Simulation summary

We ran MACE-MPA-0 (machine-learned potential) on AlSi2NbO8 in I-4m2 (remark: without LO-TO splitting) and found that its highest phonon wavenumber at q = 0 (without LO–TO splitting) is 1010 cm-1.
We ran MACE-MPA-0 (machine-learned potential) on rhombohedral YIn₂GaO₆ in R3 (remark: without LO-TO splitting) and found that its highest phonon wavenumber at q = 0 (without LO–TO splitting) is 591 cm-1.
We ran MACE-MPA-0 (machine-learned potential) on tetragonal BaSr₂Ru₃O₉ in P4/mmm (remark: without LO-TO splitting) and found that its highest phonon wavenumber at q = 0 (without LO–TO splitting) is 610 cm-1.
When 2H-aluminium phosphide (-1% uniaxial strain along [1-100]) is calculated with GFN1-xTB (tight binding) (remark: without LO-TO splitting), the highest phonon wavenumber at q = 0 (without LO–TO splitting) is 378 cm-1.
When orthorhombic GeZr₃O₈ in Amm2 is calculated with MACE-MPA-0 (machine-learned potential) (remark: without LO-TO splitting), the highest phonon wavenumber at q = 0 (without LO–TO splitting) is 742 cm-1.
When rhombohedral ordered AgCl₀.₅Br₀.₅ in R3̄m (+3% biaxial strain in the (0001) plane) is calculated with PBE (remark: without LO-TO splitting), the highest phonon wavenumber at q = 0 (without LO–TO splitting) is 147 cm-1.
We ran PBEsol on orthorhombic WVN₂ in Pmm2 (remark: without LO-TO splitting) and found that its highest phonon wavenumber at q = 0 (without LO–TO splitting) is 650 cm-1.
We ran MACE-MPA-0 (machine-learned potential) on tetragonal RhNiAl₂ in P4/mmm (at 1.5 GPa) (remark: without LO-TO splitting) and found that its highest phonon wavenumber at q = 0 (without LO–TO splitting) is 374 cm-1.
We ran PBE on 1T-rhodium ditelluride (+1.2% biaxial strain in the (0001) plane) (remark: without LO-TO splitting) and found that its highest phonon wavenumber at q = 0 (without LO–TO splitting) is 179 cm-1.
In experiments on GaP (F-43m), the highest zone-centre phonon is 366 cm⁻¹ (300 K, infrared reflectivity). We ran r2SCAN on zinc-blende GaP in F-43m (remark: without LO-TO splitting) and found that its highest phonon wavenumber at q = 0 (without LO–TO splitting) is 368 cm-1.
Experiment gives unstrained ZrO2 (tetragonal, P42/nmc) a highest zone-centre phonon of 648 cm⁻¹ (powder, Raman spectroscopy). We ran PBEsol on t-zirconium oxide (+1% uniaxial strain along [110]) (remark: without LO-TO splitting) and found that its highest phonon wavenumber at q = 0 (without LO–TO splitting) is 639 cm-1.
When orthorhombic ordered Hf₀.₂₅Zr₀.₂₅Ti₀.₅O₂ in Cmm2 (-1% uniaxial strain along [100]) is calculated with PET-MAD-S 1.6 (machine-learned potential) (remark: without LO-TO splitting), the highest phonon wavenumber at q = 0 (without LO–TO splitting) is 807 cm-1.
We ran r2SCAN on HfTiZr2O8 in Immm (on the lattice of HfTiGe2O8) (remark: without LO-TO splitting) and found that its highest phonon wavenumber at q = 0 (without LO–TO splitting) is 980 cm-1.
In experiments on Si (Fd-3m), the highest zone-centre phonon is 520.9 cm⁻¹ (Raman). When R8 Si in R-3 is calculated with PBE (remark: without LO-TO splitting), the highest phonon wavenumber at q = 0 (without LO–TO splitting) is 469 cm-1.
When trigonal LiCu₂ in P3̄m1 is calculated with PET-OMat-S (machine-learned potential) (remark: without LO-TO splitting), the highest phonon wavenumber at q = 0 (without LO–TO splitting) is 410 cm-1.
When orthorhombic NaAgCl₂ in Amm2 is calculated with PET-OMAD-S (machine-learned potential) (remark: without LO-TO splitting), the highest phonon wavenumber at q = 0 (without LO–TO splitting) is 210 cm-1.
Experimentally, InN (F-43m) has a highest zone-centre phonon of 457 cm⁻¹ (film, Raman scattering). We ran PBEsol on wurtzite InN in P63mc (remark: without LO-TO splitting) and found that its highest phonon wavenumber at q = 0 (without LO–TO splitting) is 560 cm-1.
When Lu6ZnSnC2 in P4/mmm is calculated with PET-MAD-S 1.6 (machine-learned potential) (remark: without LO-TO splitting), the highest phonon wavenumber at q = 0 (without LO–TO splitting) is 542 cm-1.
We ran PET-OMat-S (machine-learned potential) on CdZnO2 in R3m (remark: without LO-TO splitting) and found that its highest phonon wavenumber at q = 0 (without LO–TO splitting) is 515 cm-1.
When CdO (rocksalt, Fm-3m) is measured, the highest zone-centre phonon is 262 cm⁻¹ (infrared measurements). When wurtzite cadmium(II) oxide in P6₃mc is calculated with PET-OMat-S (machine-learned potential) (remark: without LO-TO splitting), the highest phonon wavenumber at q = 0 (without LO–TO splitting) is 428 cm-1.
We ran PBEsol on trigonal YScAlN₃ in P3m1 (remark: without LO-TO splitting) and found that its highest phonon wavenumber at q = 0 (without LO–TO splitting) is 660 cm-1.
When a 2D sheet of AuGaSSe is calculated with LDA (remark: without LO-TO splitting), the highest phonon wavenumber at q = 0 (without LO–TO splitting) is 373 cm-1.
We ran PBEsol on tetragonal ordered Mg₀.₅Cd₀.₅Te in P4̄m2 (remark: without LO-TO splitting) and found that its highest phonon wavenumber at q = 0 (without LO–TO splitting) is 255 cm-1.
We ran LDA on SnS in P63mc (remark: without LO-TO splitting) and found that its highest phonon wavenumber at q = 0 (without LO–TO splitting) is 271 cm-1.